Calculated properties

TlNaSSe (No. 24) by r²SCAN => average volume per atom 29.8 Å3/atom
TaAs2 (tantalum diarsenide) (No. 181) by GGA-PBEsol => average volume per atom 16.4 Å3/atom
AuLa2CaBa (No. 123) by r²SCAN => average volume per atom 42.3 Å3/atom
PbGe8Si3 (P3m1) by r²SCAN => average volume per atom 23.4 Å3/atom
COS (carbonyl sulfide) (No. 160) by rev-vdW-DF2 => average volume per atom 20.6 Å3/atom
Mg2Cd2S3Se (No. 25) by optPBE-vdW => average volume per atom 25.5 Å3/atom
AlIn4N5 (No. 160), uniaxial strain ∥ [1-100]: -4.5% by r²SCAN => average volume per atom 14.3 Å3/atom
GaAlSc4N2 (No. 187) by HSE => average volume per atom 15.9 Å3/atom
Ge2TeSe4S2 (No. 5) by rVV10 => average volume per atom 24.6 Å3/atom
SnCo (No. 63) by MS1 => average volume per atom 16.5 Å3/atom
Si5CGe4 (No. 119) by HSE => average volume per atom 18.7 Å3/atom
SnCs2Cl4Br2 (No. 139) by GGA-PBEsol => average volume per atom 32.3 Å3/atom
A15 RhNb3 by WC => average volume per atom 16.7 Å3/atom [experimental value: volume = 16.73 Å³/atom (diffraction)]
AlB4N5 (Imm2), at 3 GPa by GFN1-xTB (tight binding) => average volume per atom 6.8 Å3/atom
InRuMg2 (No. 44) by GGA-PBEsol => average volume per atom 17.3 Å3/atom
InMg2SbO6 (No. 146) by r²SCAN => average volume per atom 11.2 Å3/atom